Simulation summary

LaLuSe2 (Fd-3m)
functional: r²SCAN
E_f: -2.0 eV atom⁻¹

rhombohedral CeScPSe (R3m, No. 160)
functional: GGA-PBE
density: 5.43 g/cm3
energy above the lowest-energy combination of other phases: 14 meV/atom
E_coh per atom: 5.31 eV atom⁻¹
total density of states (TDOS) at E_F: 1.51 per eV per atom

rhombohedral RaTiO3 (R3m, No. 160)
functional: r²SCAN
E_f: -3.3 eV atom⁻¹

tetragonal BaTi2Rh4Ge2 (P4/mmm, No. 123)
functional: r²SCAN
E_f: -0.8 eV atom⁻¹

tetragonal KIrPtAs2 (I-4m2, No. 119), spin-paired calculation
functional: r²SCAN
E_f: -0.5 eV atom⁻¹

Ta2Si (I4/mcm)
functional: r²SCAN
shear modulus: 123.9 GPa
Young's modulus E: 315 GPa

tetragonal RbZn4InSb4 (I4, No. 79)
functional: r²SCAN
density: 5.94 g/cm3
energy above the lowest-energy combination of other phases: 95 meV/atom
E_coh per atom: 2.06 eV atom⁻¹
total density of states (TDOS) at E_F: 0.55 per eV per atom

monoclinic UFeSi2 (P21/m, No. 11)
functional: r²SCAN
computed energy band gap: 0.0 eV

tetragonal ErOBr (P4/nmm, No. 129)
functional: GGA-PBE
remark: 4f moments left out
net magnetization: 0.0 μB/atom

NiMnSc2O6 (P21/c)
functional: r2SCAN+U
remark: the magnetic order is undecided
largest atom-resolved magnetic moment: 2.65 μB
saturation magnetic polarisation J_s: 0.59 T
energy change from FM to the most stable non-FM ordering: 0.0 meV per magnetic atom

monoclinic Cs7V2I7Br4 (C2/m, No. 12)
functional: r2SCAN+U
computed energy band gap: 3.0 eV

NaCaSb (F-43m)
functional: an optimally tuned hybrid with spin-orbit coupling
computed energy band gap: 2.6 eV

NiP2 (I4/mmm)
functional: r²SCAN
atomic volume: 19 Å³ per atom
experiment: NiP2 (C2/c): volume = 14.50 Å³/atom (diffraction)

TaFe2Ru (F-43m)
functional: r²SCAN
net magnetization: 1.2 μB/atom

cubic Mn2TaSi (Fm-3m, No. 225)
functional: GGA-PBE
bulk modulus: 241 GPa

monoclinic Ni4MnO8 (C2/m, No. 12)
functional: r²SCAN
net magnetization: 0.5 μB/atom